crystal & space group & case & functional & remark & result & experiment \\
\hline
NiSnSb & Pmn21 & - & HSE12s & - & calculated band gap 0.00 eV & - \\
Ti2CSi & Imm2 & - & DFT (PBEsol) & - & bulk modulus 193 GPa & - \\
AlCoMoW & F-43m & - & r2SCAN meta-GGA & - & density 10.90 g/cm³; mean distance to the nearest neighbour 2.626 Å; lattice constant a 6.063 Å; mean distance from the Co site to its 8 nearest neighbours 2.626 Å & - \\
L12 Ni$_{3}$Ge & - & under uniaxial strain of +1.6% in the [111] direction, other dimensions fixed & HSE06 hybrid DFT & - & calculated band gap 0.00 eV & - \\
PtK$_{2}$ & Fm-3m & - & HSE06 hybrid DFT & - & lattice constant a 7.671 Å; density 4.021 g/cm³; mean distance to the nearest neighbour 3.322 Å & - \\
TiZrHfSe$_{6}$ & P312 & external pressure of 0.5 GPa & r²SCAN+D3(BJ) & - & change in volume -1.536 % & - \\
LiNiBr4 & I-4 & - & SCAN+rVV10 & not the ground state; doubtful: it relaxed to a cell whose proportions differ from the given one's by over 8% & net moment 0.50 μB/atom & - \\
SnInLi$_{6}$ & P-6m2 & - & optB88-vdW & doubtful: it includes the strain energy of another functional's geometry & energy of formation -0.29 eV/atom & - \\
BiIn & P4/nmm & shear strain of +1.5% between the [100] and [001] directions & r2SCAN meta-GGA & doubtful: it relaxed to a cell whose proportions differ from the given one's by over 8% & lowest optical phonon at the zone centre (negative if imaginary) 40.96 cm⁻¹ & - \\
SnZr$_{2}$ & P4/nmm & - & HSE06 hybrid DFT & - & density of states within about 0.4 eV of the Fermi level 0.645 states/eV per atom & - \\
MgCdBaTe$_{3}$ & Cmcm & - & DFT (PBEsol) & doubtful & mean electronic relative permittivity 9.409; long-wavelength refractive index (mean over directions) 3.067 & - \\
Zr$_{2}$HfScN & P4/mmm & - & DFT (PBEsol) & - & density of states within about 0.2 eV of the Fermi level 0.928 states/eV per atom; shear modulus (Hill average) 74.89 GPa; Young's modulus (Hill average) 189.8 GPa; elastic constant C11 214.6 GPa; elastic constant C12 90.82 GPa; elastic constant C13 93.49 GPa & - \\
InV$_{4}$C$_{2}$Sb & P-6m2 & - & DFT-LDA & - & energy of formation -0.40 eV/atom & - \\
Y4Si3Ge & Cm & - & revTPSS & - & density of states within about 0.4 eV of the Fermi level 0.524 states/eV per atom & - \\
SnSe2 & R-3m & - & DFT-LDA & - & density of states within about 0.2 eV of the Fermi level 0.287 states/eV per atom; mean Fermi velocity 2.811 10⁵ m/s & - \\
BaTe & P6$_{3}$/mmc & - & r2SCAN meta-GGA & - & energy of formation -2.04 eV/atom & BaTe (Fm-3m): formation enthalpy -269.6 kJ/mol \\
IF$_{3}$ & Cmc2$_{1}$ & external pressure of 2 GPa & rVV10 & - & calculated band gap 1.11 eV & - \\
Zn$_{4}$AuPt$_{3}$ & P4/mmm & - & PET-MAD-S 1.6 (machine-learned potential) & - & elastic constant C44 58.31 GPa; Poisson's ratio (Hill average) 0.348; longitudinal speed of sound in a polycrystal 3.823 km/s; transverse speed of sound in a polycrystal 1.848 km/s; elastic Debye temperature 253.1 K & - \\
Li2MgZnAs2 & P-4m2 & - & BLYP & - & elastic constant C13 25.94 GPa; elastic constant C33 98.29 GPa; elastic constant C44 40.86 GPa; Poisson's ratio (Hill average) 0.192; longitudinal speed of sound in a polycrystal 5.366 km/s; transverse speed of sound in a polycrystal 3.314 km/s & - \\
BiInO$_{2}$ & P6$_{3}$/mmc & biaxial ε$_{∥}$ = -1.2%, (11-20) plane & DFT (PBEsol) & - & volume 16.5 Å³/atom & - \\
wurtzite ZnO & P6$_{3}$mc & shear strain of +1.8% between the [1-100] and [11-20] directions & TASK & - & calculated smallest direct gap 2.094 eV & unstrained ZnO (wurtzite, P63mc): band gap 3.37 eV (bulk) \\
RuPt3Cu2Al6 & I4mm & - & r2SCAN meta-GGA & - & calculated band gap 0.00 eV & - \\
NbRhO$_{4}$ & I4$_{1}$md & - & DFT-LDA & - & volume 11.0 Å³/atom & - \\
SnNi$_{3}$ & I4/mmm & - & r2SCAN meta-GGA & - & volume 12.6 Å³/atom & SnNi3 (Fm-3m): volume 13.37 Å³/atom (diffraction) \\
PdTe$_{2}$ & Pa-3 & - & PET-OMAD-S (machine-learned potential) & - & shear modulus (Hill average) 20.20 GPa; Young's modulus (Hill average) 55.95 GPa; elastic constant C11 113.3 GPa; elastic constant C12 64.68 GPa; elastic constant C44 17.84 GPa; Poisson's ratio (Hill average) 0.385 & - \\
half-Heusler RhZrSb & - & - & HSE06 hybrid DFT & - & calculated band gap 1.56 eV & - \\
ordered CdBeS$_{1.5}$Se$_{0.5}$ & R3m & - & DFT (PBEsol) & - & energy of formation -0.69 eV/atom & - \\
Ge$_{5}$Si$_{2}$C & Cmm2 & external pressure of 8 GPa & r2SCAN meta-GGA & - & lowest optical phonon at the zone centre (negative if imaginary) 87.61 cm⁻¹ & - \\
Ni$_{2}$C & I4/mcm & external pressure of 8 GPa & r2SCAN meta-GGA & without LO-TO splitting & top optical phonon 443 cm-1 & - \\
GaInScMg & Pmmm & - & HSE12s & - & bulk modulus 67 GPa & - \\
In3GaAlAs5 & Cm & - & DFT (PBEsol) & - & volume 25.9 Å³/atom & - \\
SnCa$_{2}$F$_{8}$ & C2/m & - & HSE06 hybrid DFT & - & energy of formation -3.41 eV/atom & - \\